First-principles data

Within r2SCAN+D3(BJ)-ATM, NbMo2In9 intermetallic (space group No. 69) is found to have a total magnetic moment per atom of 0.2 Bohr magnetons per atom.

Within r2SCAN, the magnesium lanthanum nickel phosphide MgLaNi2P2 (space group No. 164) ((11-20) plane strained biaxially by -0.5%) is found to have a density of states N(E) averaged over approximately EF ± 0.2 eV of 0.470 states/eV per atom, a ΔE vs. the undeformed cell of 0.514 meV/atom and a half-trace of the in-plane stress tensor (compression negative) of -1.048 GPa.

Within PBEsol, RuLaSrBaO6 (space group No. 146) (uniaxial strain ∥ [11-20]: +3%, transverse dimensions constant) (remark: not the ground state) is found to have a total magnetic moment per atom of 0.3 Bohr magnetons per atom.

Within HSE06, Cu8Al intermetallic (space group No. 139) is found to have a formation energy per atom of -0.1 eV/atom.

Within HSE06, the calcium niobium nitride Ca2NbN3 (space group No. 15) (remark: without LO-TO splitting) is found to have a highest optical phonon frequency at Γ of 779 cm^-1.

the zinc zirconium oxide Zn2ZrO4 (space group No. 12) was studied in PBEsol+U, where its hole effective mass (harmonic mean over directions) equals 1.669 m_e.

Within HSE06, Zr2TaC3 (space group Immm) (remark: doubtful: it includes the strain energy of another functional's geometry) is found to have a formation energy per atom of -1.0 eV/atom.

B3N2As (space group I-4m2) (-1.2% uniaxial strain along [001]) was studied in r2SCAN, where its cell volume per atom equals 8 A^3/atom.

Within MS-B86bl, Zr3Cu4Ga2 intermetallic (space group No. 189) is found to have a cell volume per atom of 16 A^3/atom.

Within PBEsol, BaPbHf2O6 (space group Cm) is found to have a cell volume per atom of 16 A^3/atom.

Zn5Be3S7Se (space group No. 156) was studied in PBEsol, where its elastic stiffness c13 equals 46.92 GPa, its elastic stiffness c33 equals 170.2 GPa, its elastic stiffness c44 equals 33.96 GPa, its Poisson's ratio (Hill) equals 0.292, its longitudinal sound velocity vl (polycrystalline) equals 5.895 km s⁻¹ and its isotropic aggregate VS equals 3.195 km s⁻¹.

ordered Cd0.25Hg0.75Te (space group No. 121) (sheared by +6.75% between the [001] and [110] axes) was studied in LDA, where its ΔE vs. the undeformed cell equals 10.39 meV/atom and its shear stress equals 1.479 GPa.

Within r2SCAN, ordered CuGaSe0.5S1.5 (space group No. 5) is found to have a shear modulus (VRH average) of 37.00 GPa, an isotropic Young's modulus in the Voigt–Reuss–Hill (VRH) scheme of 96.34 GPa, a highest zone-center phonon frequency of the computed cell of 350.3 cm^-1, an E_mix (ref. CuGaSe2 and CuGaS2, both I-42d) of 5.108 meV/atom, a Poisson's ratio (Hill) of 0.302 and a longitudinal sound velocity vl (polycrystalline) of 5.245 km s⁻¹.

Within PBEsol+SOC, TbRu2B2 (space group I4/mmm) (-1.5% uniaxial strain along [110], other dimensions held) is found to have a density of states N(E) averaged over approximately EF ± 0.2 eV of 1.678 states/eV per atom, a maximum site-projected spin moment of 5.769 μ_B and a magnitude of the largest atomic orbital magnetic moment of 1.461 μ_B.

Sc2Sr3O5Te (space group No. 123) was studied in r2SCANh, where its calculated E_gap equals 3.3 eV.

Within HSE06, the silver cadmium aluminum telluride AgCd2AlTe4 (space group No. 121) ((001) plane strained biaxially by +1.5%) is found to have a strain along the (001) plane normal of -1.978 %.

ordered Ge0.375Si0.625 (space group No. 160) (uniaxial strain ∥ [0001]: -0.8%) was studied in PBEsol, where its ΔE vs. the undeformed cell equals 0.694 meV/atom and its uniaxial stress (+ tensile, − compressive) equals -1.327 GPa.

Within PBEsol, the tungsten titanium vanadium carbide WTiV2C4 (space group No. 25) is found to have a bulk modulus B of 300 GPa.

Within PET-OMat-S (machine-learned potential), Cu2PbSeTe2 (space group Cmc21) is found to have a shear modulus (VRH average) of 9.03 GPa, an isotropic Young's modulus in the Voigt–Reuss–Hill (VRH) scheme of 25.33 GPa, a Poisson's ratio (Hill) of 0.403, a longitudinal sound velocity vl (polycrystalline) of 2.942 km s⁻¹, an isotropic aggregate VS of 1.184 km s⁻¹ and a Debye characteristic temperature from elastic data of 130.3 K.

PbHf2GeO8 (space group No. 35) (lattice parameters set to Hf2SnGeO8 values) was studied in HSE06+BSE, where its refractive index at 589 nm including excitonic effects equals 2.191.

Zr2PdAu3 intermetallic (space group No. 99) was studied in HSE06, where its calculated E_gap equals 0.0 eV.

Within r2SCAN, zincblende indium antimonide is found to have a cell volume per atom of 35 A^3/atom. Measurements on it find a volume of 33.98 Å³/atom (diffraction).

Rh3CoGa2 intermetallic (space group No. 164) was studied in vdW-DF2, where its total magnetic moment per atom equals 0.4 Bohr magnetons per atom.

Within PET-OMAD-S (machine-learned potential), FeNi3Al4 intermetallic (space group No. 123) ((100) plane strained biaxially by +2.4%) (remark: without LO-TO splitting) is found to have a highest optical phonon frequency at Γ of 364 cm^-1.

Cu2ScLuO2Se2 (space group No. 99) was studied in PBEsol, where its cell volume per atom equals 15 A^3/atom.

Within r2SCAN+SOC, KRbLaYTe4 (space group P2/m) (+1.6% biaxial strain in the (001) plane, other dimensions held) is found to have a calculated E_gap of 1.7 eV.

Within r2SCAN, ordered TiPtGe0.5Si0.5 (space group No. 160) is found to have a softest optical mode frequency at q = 0 (negative if unstable) of 60.48 cm^-1, a relative permittivity εr (electronic contribution, averaged over directions) of 16.86 and a mean long-wavelength refractive index of 4.106.

Within r2SCAN+SOC, the tungsten titanium carbide WTiC2 (space group No. 166) is found to have a cell volume per atom of 10 A^3/atom.

La2GeMoO8 (space group No. 82) ((001) plane strained biaxially by +1.6%) was studied in r2SCAN, where its strain along the (001) plane normal equals -1.514 %.

BaAlIn3 intermetallic (space group No. 107) (lattice parameters set to BaMgIn3 values) was studied in PBEsol, where its phonon-limited in-plane resistivity ρab at 300 K equals 19.47 uOhm cm, its phonon-limited electrical resistivity ρc at 300 K equals 43.00 uOhm cm, its λ equals 0.352 and its mean free path of electrons at 300 K equals 10.31 nm.

ZrAl2B6 (space group R-3m) was studied in r2SCAN, where its longitudinal sound velocity vl (polycrystalline) equals 9.432 km s⁻¹, its isotropic aggregate VS equals 5.523 km s⁻¹ and its Debye characteristic temperature from elastic data equals 867.3 K.

Within r2SCAN, Ag8SeF6 (space group No. 148) is found to have a formation energy per atom of -1.0 eV/atom.